Relaxed structures from a DFT study of In2O3 (Ia-3) with Lu on 1.56% of the In sites (4.8×10²⁰ cm⁻³); periodic array of neutral dopants, site beside 6 O, at the undoped r2SCAN lattice

They can include metastable forms, forms that only their symmetry keeps from distorting, and reference structures, such as a clean host or a free molecule. Many lattices were held, and may come from another functional.

A doped cell (63 In, 1 Lu and 96 O atoms), relaxed in r2SCAN on the undoped crystal's lattice:
160
Lattice="0 10.1568 10.1568 10.1568 0 10.1568 10.1568 10.1568 0" pbc="T T T"
In -0.001 0 -0.001
O 8.732 8.815 0.968
O 6.046 6.502 1.341
O 3.735 4.11 1.422
In 7.273 5.078 2.536
In 7.961 10.157 2.539
In 5.081 7.616 2.884
In 10.154 12.697 2.882
O 4.107 1.424 3.735
O 6.048 3.652 3.73
O 3.737 6.046 3.653
O 9.189 8.734 3.736
O 6.424 9.184 3.656
O 11.495 11.125 3.653
O 1.419 3.736 4.107
O 6.503 6.416 4.112
O 8.732 11.498 4.11
In 5.077 0 5.076
In 7.615 2.875 5.068
In 5.069 5.069 5.073
In 2.54 7.271 5.079
In 7.624 7.957 5.077
In 5.083 10.151 5.08
In 10.156 10.157 5.079
In 12.69 12.351 5.076
O 6.501 1.341 6.043
O 3.638 3.736 6.045
O 11.584 8.817 6.048
O 6.504 11.495 6.049
O 8.737 6.415 6.053
O 9.191 3.629 6.403
O 4.109 6.498 6.422
O 6.051 8.725 6.424
O 11.124 11.579 6.421
O 9.186 13.811 6.421
O 6.403 4.108 6.497
O 1.337 6.047 6.501
O 11.495 6.046 6.504
O 8.817 9.184 6.503
O 13.892 11.126 6.498
In 5.071 2.54 7.267
In 10.165 7.626 7.281
In 2.877 5.078 7.618
Lu 7.965 5.078 7.618
In 7.274 10.153 7.62
In 12.356 10.161 7.619
In 17.431 10.161 7.615
In 7.959 15.235 7.618
In 10.165 2.53 7.954
In 5.071 7.616 7.968
In 15.235 7.62 7.96
In 10.155 12.696 7.962
O 8.817 0.972 8.732
O 11.495 4.111 8.731
O 6.403 6.049 8.739
O 3.735 9.187 8.737
O 13.899 9.193 8.733
O 8.815 11.123 8.734
O 11.494 14.266 8.734
O 9.191 6.528 8.832
O 0.967 8.734 8.814
O 11.136 8.743 8.817
O 6.046 11.579 8.816
O 16.208 11.588 8.812
O 14.265 13.816 8.813
O 9.186 16.659 8.815
O 8.737 3.742 9.182
O 3.638 6.421 9.19
O 13.811 6.422 9.186
O 6.501 8.816 9.192
O 16.661 8.818 9.186
O 11.581 11.503 9.188
O 8.73 13.893 9.188
In 12.694 2.883 10.156
In 10.162 5.086 10.161
In 15.233 5.079 10.155
In 7.615 7.281 10.167
In 2.533 7.963 10.159
In 12.702 7.966 10.159
In 5.077 10.157 10.159
In 10.161 10.16 10.159
In 15.24 10.162 10.155
In 7.617 12.351 10.156
In 17.781 12.357 10.158
In 12.697 13.042 10.156
In 10.154 15.235 10.157
In 15.226 15.245 10.162
In 7.616 17.432 10.156
O 11.587 6.424 11.128
O 8.737 8.819 11.131
O 3.652 11.498 11.125
O 13.814 11.501 11.125
O 6.5 13.893 11.121
O 16.66 13.898 11.123
O 11.576 16.577 11.128
O 11.125 3.656 11.498
O 6.048 6.505 11.506
O 4.107 8.732 11.501
O 14.274 8.736 11.499
O 9.188 11.583 11.497
O 19.346 11.58 11.499
O 11.126 13.813 11.498
O 8.817 6.048 11.586
O 11.503 9.19 11.582
O 6.42 11.125 11.581
O 16.58 11.129 11.58
O 13.893 14.267 11.583
O 8.812 16.205 11.579
O 11.495 19.345 11.582
In 5.076 12.695 12.348
In 10.16 7.62 12.354
In 15.238 12.697 12.351
In 10.154 17.774 12.353
In 12.352 5.077 12.697
In 2.881 10.157 12.696
In 7.963 10.157 12.696
In 13.046 10.157 12.696
In 12.352 15.236 12.695
In 17.43 15.236 12.699
In 10.16 12.694 13.038
In 15.233 17.775 13.044
O 6.42 9.188 13.811
O 11.503 11.124 13.81
O 8.817 14.266 13.806
O 18.969 14.265 13.813
O 13.891 16.204 13.814
O 11.126 6.501 13.894
O 9.188 8.731 13.895
O 14.274 11.577 13.893
O 16.203 13.812 13.894
O 11.125 16.658 13.894
O 13.814 8.812 14.267
O 8.737 11.494 14.261
O 11.587 13.89 14.264
O 16.656 16.577 14.271
O 13.809 18.972 14.267
In 7.617 7.962 15.236
In 10.161 10.154 15.233
In 12.702 12.347 15.233
In 17.773 13.038 15.236
In 10.162 15.227 15.23
In 15.233 15.234 15.237
In 20.311 15.235 15.235
In 12.694 17.43 15.236
O 11.581 8.811 16.204
O 13.811 13.891 16.205
O 18.887 16.577 16.204
O 11.136 11.571 16.575
O 14.263 16.659 16.578
O 16.203 18.891 16.576
O 8.815 9.19 16.658
O 13.899 11.121 16.659
O 16.575 14.265 16.66
In 10.155 7.617 17.43
In 15.235 12.693 17.431
In 12.356 10.152 17.773
In 13.039 15.235 17.774
O 16.575 16.206 18.889
O 14.263 13.811 18.971
O 11.584 11.496 19.344

A doped cell (63 In, 1 Lu and 96 O atoms), relaxed in r2SCAN on the undoped crystal's lattice:
160
Lattice="0 10.1568 10.1568 10.1568 0 10.1568 10.1568 10.1568 0" pbc="T T T"
Lu 0 0 0
In 5.078 5.078 0
O 8.715 8.81 0.975
O 6.044 6.498 1.345
O 3.738 4.11 1.423
In 7.272 5.076 2.54
In 7.954 10.161 2.546
In 5.078 7.617 2.884
In 10.151 12.703 2.886
O 4.11 1.423 3.738
O 6.046 3.654 3.737
O 3.737 6.046 3.654
O 9.187 8.735 3.736
O 6.418 9.187 3.658
O 11.497 11.128 3.654
O 1.423 3.738 4.11
O 6.502 6.42 4.11
O 8.731 11.498 4.116
In 5.078 0 5.078
In 7.617 2.884 5.078
In 0 5.078 5.078
In 5.078 5.078 5.078
In 10.157 5.078 5.078
In 2.54 7.272 5.076
In 7.617 7.961 5.08
In 5.078 10.157 5.078
In 10.157 10.157 5.079
In 12.695 12.352 5.078
O 6.498 1.345 6.044
O 3.654 3.737 6.046
O 8.734 6.421 6.046
O 11.581 8.815 6.046
O 6.501 11.499 6.048
O 9.187 3.658 6.418
O 4.11 6.502 6.42
O 6.046 8.734 6.421
O 11.125 11.581 6.421
O 9.188 13.812 6.422
O 6.42 4.11 6.502
O 1.345 6.044 6.498
O 11.499 6.048 6.501
O 8.814 9.188 6.502
O 13.892 11.125 6.501
In 5.076 2.54 7.272
In 10.157 7.618 7.273
In 2.884 5.078 7.617
In 7.961 5.08 7.617
In 7.273 10.157 7.618
In 12.351 10.157 7.618
In 17.427 10.163 7.611
In 7.962 15.236 7.619
In 10.161 2.546 7.954
In 5.08 7.617 7.961
In 15.236 7.619 7.962
In 10.156 12.696 7.962
O 8.81 0.975 8.715
O 11.498 4.116 8.731
O 6.421 6.046 8.734
O 3.736 9.187 8.735
O 13.892 9.188 8.733
O 8.814 11.125 8.733
O 11.499 14.267 8.733
O 9.188 6.502 8.814
O 0.975 8.715 8.81
O 11.125 8.733 8.814
O 6.046 11.581 8.815
O 16.198 11.583 8.815
O 14.266 13.812 8.815
O 9.185 16.659 8.817
O 8.735 3.736 9.187
O 3.658 6.418 9.187
O 13.812 6.422 9.188
O 6.502 8.814 9.188
O 16.659 8.817 9.185
O 11.58 11.499 9.188
O 8.733 13.892 9.188
In 12.703 2.886 10.151
In 5.078 5.078 10.157
In 10.157 5.079 10.157
In 7.618 7.273 10.157
In 2.546 7.954 10.161
In 12.696 7.962 10.156
In 5.079 10.157 10.157
In 10.157 10.157 10.157
In 15.235 10.156 10.156
In 7.618 12.351 10.157
In 17.767 12.359 10.152
In 12.696 13.04 10.157
In 10.156 15.235 10.156
In 7.611 17.427 10.163
O 11.581 6.421 11.125
O 8.733 8.814 11.125
O 3.654 11.497 11.128
O 13.811 11.499 11.126
O 6.501 13.892 11.125
O 16.656 13.896 11.126
O 11.578 16.577 11.127
O 11.128 3.654 11.497
O 6.048 6.501 11.499
O 4.116 8.731 11.498
O 14.267 8.733 11.499
O 9.188 11.58 11.499
O 19.339 11.598 11.504
O 11.126 13.811 11.499
O 8.815 6.046 11.581
O 11.499 9.188 11.58
O 6.421 11.125 11.581
O 16.577 11.127 11.578
O 13.893 14.267 11.58
O 8.815 16.198 11.583
O 11.504 19.339 11.598
In 10.157 7.618 12.351
In 5.078 12.695 12.352
In 15.234 12.697 12.352
In 10.152 17.767 12.359
In 12.352 5.078 12.695
In 2.886 10.151 12.703
In 7.962 10.156 12.696
In 13.04 10.157 12.696
In 12.352 15.234 12.697
In 17.43 15.236 12.697
In 10.157 12.696 13.04
In 15.238 17.773 13.041
O 6.422 9.188 13.812
O 11.499 11.126 13.811
O 8.815 14.266 13.812
O 18.969 14.27 13.816
O 13.893 16.204 13.811
O 11.125 6.501 13.892
O 9.188 8.733 13.892
O 14.267 11.58 13.893
O 16.204 13.811 13.893
O 11.126 16.656 13.896
O 13.812 8.815 14.266
O 8.733 11.499 14.267
O 11.58 13.893 14.267
O 16.66 16.577 14.268
O 13.816 18.969 14.27
In 7.619 7.962 15.236
In 10.156 10.156 15.235
In 12.697 12.352 15.234
In 17.773 13.041 15.238
In 15.235 15.235 15.235
In 12.697 17.43 15.236
O 11.583 8.815 16.198
O 13.811 13.893 16.204
O 18.891 16.576 16.204
O 11.127 11.578 16.577
O 14.268 16.66 16.577
O 16.204 18.891 16.576
O 8.817 9.185 16.659
O 13.896 11.126 16.656
O 16.577 14.268 16.66
In 10.163 7.611 17.427
In 15.236 12.697 17.43
In 12.359 10.152 17.767
In 13.041 15.238 17.773
O 16.576 16.204 18.891
O 14.27 13.816 18.969
O 11.598 11.504 19.339
